LaBiFe<sub>2</sub>O<sub>6</sub> (No. 146)
functional: HSE06
calculated direct band gap: 3.39 eV
observed: LaBiFe2O6 (orthorhombic perovskite, Pnma): band gap 2.17 eV (ceramic, UV-Vis-NIR diffuse reflectance)

NdCd2 (Fd-3m)
functional: PBE
ρ<sub>calc</sub>: 7.97 g/cm3
E<sub>hull</sub> (compound itself excluded from the hull): 43 meV/atom
electronic density of states at the Fermi level N(E<sub>F</sub>): 0.81 per eV per atom

Tl<sub>5</sub>Lu<sub>3</sub>Y<sub>2</sub>O<sub>10</sub> (No. 12)
functional: HSE06+D3
mean atomic volume: 16.4 Å³ per atom

Hf2TeS3 (P-3m1)
functional: rev-vdW-DF2
mean atomic volume: 23.8 Å³ per atom

Be2MnO3 (Cc)
functional: r2SCAN+U+rVV10
magnetic moment per atom: 0.00 μB per atom

RbNaMoO<sub>4</sub> (No. 143)
functional: r²SCAN
mean atomic volume: 17.3 Å³ per atom

cesium dicyanamide (No. 189)
functional: r2SCAN+rVV10
magnetic moment per atom: 0.00 μB per atom

Rb<sub>2</sub>HgO<sub>2</sub> (No. 139)
functional: r2SCAN+rVV10
modulus of elasticity in shear: 13 GPa
modulus of elasticity: 35 GPa

CsSrBi (No. 129)
functional: PBE
mean atomic volume: 51.4 Å³ per atom

MoRe3O8 (P1)
functional: r²SCAN
mean atomic volume: 10.8 Å³ per atom

BaCuB<sub>2</sub>O<sub>5</sub> (No. 5)
functional: PBE
largest local moment: 0.60 μB
magnetic polarization J: 0.00 T
energy by which FM order is favored over the best competing order: -1 meV per magnetic atom

CaNi<sub>5</sub> (No. 191), double counting: fixed, kelvin: 600
functional: PBEsol+DMFT at 600 K with a fixed double counting
percentage of magnetic-ion-derived states at the poorer edge of the DMFT gap E<sub>g</sub>, reported as 0 if E<sub>g</sub> is zero or set by a wide band: 0.0 %

KCuCoS<sub>2</sub> (No. 119), kelvin: 600
functional: PBEsol+DMFT at 600 K, paramagnetic
DMFT band gap in the paramagnetic phase: 2.1 eV
DMFT long-time local moment along one axis in the paramagnetic state, maximum over sites: 2.8 μB
maximum instantaneous local moment along a single axis (DMFT): 2.83 μB

LaCu<sub>4</sub>Zn (No. 65)
functional: r²SCAN
heat of formation: -0.19 eV per atom

NbW<sub>7</sub>O<sub>24</sub> (No. 1)
functional: r²SCAN
heat of formation: -2.30 eV per atom

Cs2LiTlF6 (Fm-3m)
functional: HSEsol
heat of formation: -2.56 eV per atom

UReB<sub>4</sub> (No. 65), ISPIN = 1
functional: r²SCAN
incompressibility: 285 GPa

Cu<sub>2</sub>Pd<sub>3</sub>F<sub>10</sub> (No. 14)
functional: a study of an altermagnet's splitting in HSE06 (with r2SCAN's k-mesh correction)
remark: from a coarse k-mesh
HSE06 mean altermagnetic band splitting: 0.067 eV

B2 YMg(210) surface
functional: r²SCAN
surface energy per unit area: 1.12 J/m²

rutile magnesium fluoride (No. 136)
functional: DD-r2SCANH
calculated electronic band gap: 13.74 eV
observed: band gap 12.2 eV

Ag<sub>2</sub>PbCdS<sub>4</sub> (No. 7)
functional: r2SCAN+rVV10
mean atomic volume: 25.0 Å³ per atom

FeNbBr<sub>6</sub> (No. 12)
functional: r2SCAN+U
mean atomic volume: 31.6 Å³ per atom

HoRhIn (No. 189)
functional: r²SCAN
mean atomic volume: 20.8 Å³ per atom
observed: volume 20.72 Å³/atom (diffraction)

CsPbGdS<sub>4</sub> (No. 4)
functional: r2SCAN+rVV10
modulus of elasticity in shear: 12 GPa
modulus of elasticity: 31 GPa